Simulation summary

formula & space group & case & theory & remark & result & experimental value \\
\hline
Sr$_{2}$YTaO$_{6}$ & P2$_{1}$/c & - & HSE06+D3 & of the electrons alone, at long wavelengths & refractive index 1.96; birefringence 0.00981 & - \\
Ir3Ge7-type Mo$_{3}$Sb$_{7}$ & - & - & HSE06+D3 & - & Debye temperature 322 K & Debye temperature = 283 K (polycrystal, calorimetric, relaxation calorimetry) \\
1T-CrTe2 & P-3m1 & - & optB88-vdW & - & formation energy -0.19 eV/atom & - \\
Nb$_{2}$CAs MAX phase & - & - & r²SCANh & - & Debye temperature 574 K & Debye temperature = 520 K (211 MAX phase, calorimetric) \\
half-Heusler TiPtSn & F-43m & - & PBE+D3 & - & formation energy -0.79 eV/atom & - \\
cubic perovskite TlMnCl$_{3}$ & Pm$\bar{3}$m & - & rev-vdW-DF2 & - & spin moment of Mn 4.20 μB & TlMnCl3 (phase not stated): ordered moment = 4.7 μB (for Mn, 77 K) \\
Sr$_{2}$CuO$_{2}$Cl$_{2}$ & I4/mmm & - & PBE0 & - & computed band gap 3.50 eV & optical gap = 2.0 eV (roughly, at the peak of the charge-transfer exciton, at an unstated temperature, from the optical absorption spectrum) \\
hcp Sc & - & - & DFT (r2SCAN) & - & elastic constant C33 124 GPa; elastic constant C44 35.3 GPa; elastic constant C66 32.8 GPa & C33 = 107 GPa (hcp, 300 K), C44 = 27.7 GPa (α, hcp, 300 K), C66 = 26.8 GPa (hcp, single crystal, 298 K) \\
scheelite-type PbWO$_{4}$ & - & on the r2SCAN structure & DD-r²SCANH with spin-orbit coupling & - & computed least direct gap 5.04 eV & optical gap = 4.2 eV (room-temperature reflectance maximum) \\
MgCu2-type LaAl$_{2}$ & - & - & rev-vdW-DF2 & - & lattice constant a 8.104 Å & a = 8.125 Å (C15) \\
monoclinic CuO & - & - & MS2 & - & spin moment of Cu 0.63 μB & ordered moment = 0.68 μB (monoclinic tenorite, AF1 collinear AFM phase, for Cu, neutron diffraction) \\
CsSCN & Pnma & - & DFT (PBEsol) & - & lattice constant a 7.950 Å; lattice constant b 6.247 Å; lattice constant c 8.262 Å & a = 7.978, b = 6.332, c = 8.332 Å (diffraction, on the paper's own axes) \\